First-principles data

Calculations on Al3InN3P in Pm ((001)-plane biaxial strain: -0.75%) with r²SCAN yield a lattice parameter a of 5.539 Å, a unit-cell edge length b of 3.340 Å, a cell length c of 5.870 Å, a theoretical density of 4.109 g/cm³, an average nearest-neighbour interatomic distance of 1.963 Å and a minimum first-shell distance around P of 2.250 Å.
With r²SCAN, we obtain for CuSnBi in P63mc (at 1 GPa) a lattice parameter a of 4.317 Å, a cell length c of 9.033 Å, a theoretical density of 8.911 g/cm³, an average nearest-neighbour interatomic distance of 2.701 Å, a minimum first-shell distance around Cu of 2.645 Å and a maximum distance from Cu to its first-shell neighbors of 3.212 Å.
Calculations on the Mg-Sc-Cu compound MgScCu4 in F-43m with r²SCAN yield a lattice parameter a of 7.002 Å, a theoretical density of 6.259 g/cm³, an average nearest-neighbour interatomic distance of 2.611 Å and a mean separation ⟨d⟩ between copper and its 6 closest neighbors of 2.476 Å.
As measured, Ba2ZrO4 (I4/mmm) has a = 4.205, c = 13.587 Å (diffraction). With r²SCAN, we obtain for Ruddlesden-Popper Ba2ZrO4 in I4/mmm a lattice parameter a of 4.196 Å, a cell length c of 13.47 Å, a theoretical density of 6.018 g/cm³, an average nearest-neighbour interatomic distance of 2.256 Å, a minimum first-shell distance around Zr of 2.098 Å and a maximum distance from Zr to its first-shell neighbors of 2.118 Å.